DFT results

Within SevenNet-0 (machine-learned potential), Ni3Sb in Pm-3m (remark: without LO-TO splitting) is found to have a highest zone-center phonon of 196 cm-1.

Within GGA-PBEsol, ordered Ge0.25Si0.75 in I-42d (+1.5% [100] uniaxial strain) (remark: without LO-TO splitting) is found to have a highest zone-center phonon of 488 cm-1. Experiment gives Ge0.25Si0.75 (diamond-type random alloy, Fd-3m) a highest zone-centre phonon of 502 cm⁻¹ (film, 300 K, Raman scattering).

Within GGA-PBEsol, chalcopyrite AgGaS2 in I-42d (-0.75% [001] uniaxial strain) (remark: without LO-TO splitting) is found to have a highest zone-center phonon of 353 cm-1. When unstrained AgGaS2 (I-42d) is measured, the highest zone-centre phonon is 368 cm⁻¹ (a transverse E mode).

MgZrTeO6 in P312 (ε_biax = +3% in the (11-20) plane, all other strains zero) was studied in PET-MAD-S 1.6+D3(BJ) (machine-learned potential) (remark: without LO-TO splitting), where its highest zone-center phonon equals 657 cm-1.

Within PET-OMAD-S (machine-learned potential), Ba2AgAuO4 in C2/m (+2.25% shear strain between [100] and [001]) (remark: without LO-TO splitting) is found to have a highest zone-center phonon of 551 cm-1.

ordered Ge0.25Sn0.75O2 in Pmmm was studied in r²SCAN (remark: without LO-TO splitting), where its highest zone-center phonon equals 824 cm-1.

Within r²SCAN, B2Al5As4Sb3 in R3m (remark: without LO-TO splitting) is found to have a highest zone-center phonon of 576 cm-1.

stannite-type Cu2ZnGeSe4 was studied in LDA (remark: without LO-TO splitting), where its highest zone-center phonon equals 266 cm-1.

Within HSE, BaPt2Zn2 in I4/mmm (P = 3 GPa) (remark: without LO-TO splitting) is found to have a highest zone-center phonon of 176 cm-1.

MgPtSi in F-43m was studied in PBEsol+SOC (remark: without LO-TO splitting), where its highest zone-center phonon equals 311 cm-1.

Within BEEF-vdW, LaGeNO2 in Imma (remark: without LO-TO splitting) is found to have a highest zone-center phonon of 712 cm-1.

Nb3Mo2Co in P4/mmm was studied in HSE12 (remark: without LO-TO splitting), where its highest zone-center phonon equals 278 cm-1.

Ir3Cu in Pmmm was studied in HSE03 (remark: without LO-TO splitting), where its highest zone-center phonon equals 231 cm-1.

Within GGA-PBEsol, rock-salt TlBr in Fm-3m (remark: without LO-TO splitting) is found to have a highest zone-center phonon of 60 cm-1. In experiments on TlBr (Pm-3m), the zone-centre TO phonon is 43 cm⁻¹ (infrared reflectivity oscillator fit).

SrCuSi in P63/mmc was studied in PET-MAD-S 1.6 (machine-learned potential) (remark: without LO-TO splitting), where its highest zone-center phonon equals 290 cm-1.

Sc2Te in P63mc was studied in GGA-PBEsol (remark: without LO-TO splitting), where its highest zone-center phonon equals 239 cm-1.